According to DFT-r2SCAN, Cs2B12H12 (Fm-3) (remark: without LO-TO splitting) has a highest phonon wavenumber at q = 0 (without LO–TO splitting) of 2587 cm^-1.
At the PBEsol+U level, Sr3CaRhO6 (R-3c) (remark: without LO-TO splitting) shows a highest phonon wavenumber at q = 0 (without LO–TO splitting) of 582 cm^-1.
According to DFT-r2SCAN, Zn2GaO2N (Cmc2_1) (remark: without LO-TO splitting) has a highest phonon wavenumber at q = 0 (without LO–TO splitting) of 721 cm^-1.
At the r2SCAN+rVV10 level, CsC3N3Se3 (C2/c) (remark: without LO-TO splitting) shows a highest phonon wavenumber at q = 0 (without LO–TO splitting) of 2193 cm^-1.
At the DFT-r2SCAN level, Ca5NbN4F2 (Amm2) (remark: has imaginary modes; without LO-TO splitting) shows a highest phonon wavenumber at q = 0 (without LO–TO splitting) of 767 cm^-1.
According to DFT-r2SCAN, CuSeF (P2/m) (remark: has imaginary modes; without LO-TO splitting) has a highest phonon wavenumber at q = 0 (without LO–TO splitting) of 345 cm^-1.
At the r2SCAN+U level, GaVO3 (P6_3/mmc) (remark: without LO-TO splitting) shows a highest phonon wavenumber at q = 0 (without LO–TO splitting) of 678 cm^-1.
At the r2SCAN+rVV10 level, Ba3Ag2Te4 (C2/m) (remark: without LO-TO splitting) shows a highest phonon wavenumber at q = 0 (without LO–TO splitting) of 129 cm^-1.
According to DFT-r2SCAN, Ga2Ti2O7 (P2_1/c) (remark: without LO-TO splitting) has a highest phonon wavenumber at q = 0 (without LO–TO splitting) of 1011 cm^-1.
In the lab, CaWO4 (I41/a) shows a highest zone-centre phonon of 911 cm⁻¹ (room-temperature Raman scattering). At the DFT-r2SCAN level, CaWO4 (I41/a) (remark: without LO-TO splitting) shows a highest phonon wavenumber at q = 0 (without LO–TO splitting) of 925 cm^-1.
According to DFT-r2SCAN, D023 MnPd3 (I4/mmm) (remark: without LO-TO splitting) has a highest phonon wavenumber at q = 0 (without LO–TO splitting) of 216 cm^-1.
At the r2SCAN+U level, BaVO3 (Pm-3m) (remark: has imaginary modes; without LO-TO splitting) shows a highest phonon wavenumber at q = 0 (without LO–TO splitting) of 488 cm^-1.
Experimentally, YF3 (Pnma) has a highest zone-centre phonon of 514 cm⁻¹ (295 K, polarized Raman). At the DFT-r2SCAN level, YF3 (Pm-3m) (remark: without LO-TO splitting) shows a highest phonon wavenumber at q = 0 (without LO–TO splitting) of 429 cm^-1.
At the DFT-r2SCAN level, CaMg2Se3 (Immm) (remark: without LO-TO splitting) shows a highest phonon wavenumber at q = 0 (without LO–TO splitting) of 245 cm^-1.
At the DFT-r2SCAN level, LiEuTiO4 (Pbcm) (remark: has imaginary modes; without LO-TO splitting) shows a highest phonon wavenumber at q = 0 (without LO–TO splitting) of 857 cm^-1.
According to DFT-r2SCAN, SrCu2Ga (R-3m) (remark: without LO-TO splitting) has a highest phonon wavenumber at q = 0 (without LO–TO splitting) of 223 cm^-1.